{"formula": "Mg7PtV16O48", "sg": "P-1", "xc": "r2SCAN meta-GGA", "total magnetic moment per atom [μ_B/atom]": 0.00}
{"formula": "2H-tungsten(IV) telluride", "experiment": "WTe2 (orthorhombic, Pmn21): density = 9.44 g/cm³", "xc": "r2SCAN+rVV10", "density [g/cm³]": 9.42, "E_coh [eV per atom]": 4.52}
{"formula": "MgZn3Pt2O8", "sg": "Cmm2", "xc": "r2SCAN meta-GGA", "shear modulus [GPa]": 61, "elastic modulus [GPa]": 163}
{"formula": "La5RuS4", "sg": "I4/m", "xc": "r2SCAN meta-GGA", "density [g/cm³]": 5.88, "E_coh [eV per atom]": 5.74, "N(E_F) [per eV per atom]": 1.03}
{"formula": "Ir2Cu2Au2Be2Al", "sg": "I4/mmm", "xc": "r2SCAN meta-GGA", "density [g/cm³]": 13.65, "E_coh [eV per atom]": 4.88, "N(E_F) [per eV per atom]": 0.20}
{"formula": "Al2CS", "sg": "Pna21", "xc": "r2SCAN meta-GGA", "formation energy [eV per atom]": -0.73}
{"formula": "Na2Y14RhO14I14Br5", "sg": "P-1", "xc": "r2SCAN meta-GGA", "shear modulus [GPa]": 18, "elastic modulus [GPa]": 45}
{"formula": "K2MgAu9", "sg": "Pmmm", "xc": "r2SCAN meta-GGA", "formation energy [eV per atom]": -0.32}
{"formula": "Na2BaCuAlSi3", "sg": "Pmn21", "xc": "r2SCANh", "formation energy [eV per atom]": -0.19}
{"formula": "Heusler Ru2TiGa", "sg": "Fm-3m", "xc": "r2SCAN meta-GGA", "atomic volume [Å^3/atom]": 13.9}
{"formula": "Y3Pd2 (10-10)", "sg": "R-3", "xc": "r2SCAN meta-GGA", "work function φ [eV]": 3.28}
{"formula": "HgPt4Te3 (001)", "sg": "Pm", "xc": "learned potential, on a structure that it relaxed and DFT didn't", "ΔE_H* (MLFF energy and relaxation, not DFT-relaxed) [eV]": -0.04}
{"formula": "Mg2ReN3", "sg": "C2/m", "xc": "r2SCAN meta-GGA", "density [g/cm³]": 7.73, "E_coh [eV per atom]": 4.90, "N(E_F) [per eV per atom]": 0.34}
{"formula": "lanthanum zirconium oxide", "sg": "Fd-3m", "experiment": "volume = 14.26 Å³/atom (diffraction)", "xc": "BEEF-vdW", "atomic volume [Å^3/atom]": 14.7}
{"formula": "K8Pb8O11", "sg": "P2", "case": "NSP calculation", "xc": "r2SCAN meta-GGA", "formation energy [eV per atom]": -1.33}
{"formula": "Pr3Ag3Sb4", "sg": "I-43d", "case": "neutral point defect V(Ag)", "xc": "r2SCAN+rVV10", "remark": "4f moments left out", "net moment change per monovacancy (ΔM_vac) [μ_B]": 0.00}
{"formula": "Li7Ag2As3", "sg": "Cc", "xc": "r2SCAN+rVV10", "theoretical band gap [eV]": 1.02}
{"formula": "Ag5CuV2O8", "sg": "P1", "case": "(10-4) surface", "xc": "r2SCAN meta-GGA", "specific surface energy [J m⁻²]": 0.46}
{"formula": "LiAg3Ta4O12", "sg": "R3", "xc": "r2SCAN meta-GGA", "total magnetic moment per atom [μ_B/atom]": 0.00}
{"formula": "RbCuZrSeS2", "sg": "Cmcm", "xc": "HSE06 hybrid DFT", "atomic volume [Å^3/atom]": 24.2}
{"formula": "Sr2MnSn2O8 (100)", "sg": "C2/m", "xc": "r2SCAN+U", "H2O adsorption energy (ΔE_ads) at a cationic metal or metalloid center [eV]": -1.15, "NH3 adsorption energy (ΔE_ads) at a cationic metal or metalloid center [eV]": -0.86, "cation-site adsorption energy of H2O relative to that of NH3 [eV]": -0.28}
{"formula": "AcVO4 (100)", "sg": "Cmce", "xc": "r2SCAN meta-GGA", "specific surface energy [J m⁻²]": 0.52}
{"formula": "potassium lanthanum sulfide", "sg": "R-3m", "xc": "r2SCAN+rVV10", "theoretical direct band gap [eV]": 3.18}
{"formula": "ScIr3B", "sg": "Pm-3m", "xc": "r2SCAN meta-GGA", "shear modulus [GPa]": 132, "elastic modulus [GPa]": 338}
{"formula": "ThSiSeS3", "sg": "C2", "xc": "r2SCAN meta-GGA", "atomic volume [Å^3/atom]": 25.0}
{"formula": "InNbO3", "sg": "P4mm", "xc": "r2SCAN+rVV10", "density [g/cm³]": 5.83, "energy relative to the most stable decomposition products [meV atom⁻¹]": 165, "E_coh [eV per atom]": 5.82}
{"formula": "Y2AlSi", "sg": "P21/m", "xc": "DFT (PBEsol)", "theoretical band gap [eV]": 0.00}
{"formula": "MgSnTe2", "sg": "R-3m", "xc": "r2SCAN+rVV10", "shear modulus [GPa]": 27, "elastic modulus [GPa]": 67}
{"formula": "Ag2Be3O4", "sg": "R-3m", "xc": "r2SCAN meta-GGA", "density [g/cm³]": 5.74, "energy relative to the most stable decomposition products [meV atom⁻¹]": 200, "E_coh [eV per atom]": 5.00}
{"formula": "K3Na(TeO3)2", "sg": "P-3", "xc": "r2SCAN+rVV10", "electron band mass [m0]": 1.06}
{"formula": "Li2Sm2Ge3", "sg": "Cmcm", "xc": "r2SCAN meta-GGA", "density [g/cm³]": 6.35, "energy relative to the most stable decomposition products [meV atom⁻¹]": -6, "N(E_F) [per eV per atom]": 0.18}
{"formula": "Y2Zr4C3N3 (001)", "sg": "P21/m", "xc": "PET-MAD, on structures that it relaxed and DFT didn't", "remark": "on (001), nearest to N and Y", "E_ads(dissociated H2, adjacent fragments, MLIP//MLIP) [eV]": 0.31}